[HSE06] SrCd2P2 (P-3m1): calculated lowest direct bandgap = 1.48 eV, bandgap calculated with spin–orbit coupling (SOC) = 1.46 eV [experiment: band gap 1.29 eV (a direct gap, at 298 K, by photoluminescence, on a powder)]
[HSE06] Ba3Ga4O9 (P-1, no. 2): calculated lowest direct bandgap = 4.76 eV, bandgap calculated with spin–orbit coupling (SOC) = 4.69 eV, calculated density = 5.15 g/cm³, decomposition energy (negative if stable) = -30 meV atom⁻¹
[HSE06] Ba2MgAsP (C2/m, no. 12): calculated lowest direct bandgap = 1.30 eV
[HSE06] NbCoSn (F-43m, no. 216): calculated lowest direct bandgap = 1.69 eV
[HSE06] Sc2SnTe4 (Pnma, no. 62): calculated lowest direct bandgap = 1.30 eV, bandgap calculated with spin–orbit coupling (SOC) = 0.89 eV
[HSE06] CIF3 (Cmce): calculated lowest direct bandgap = 4.74 eV
[HSE06] MgScAlO4 (R3m, no. 160): calculated lowest direct bandgap = 6.15 eV
[HSE06] AgCdInS3 (Cm): calculated lowest direct bandgap = 1.24 eV, bandgap calculated with spin–orbit coupling (SOC) = 1.23 eV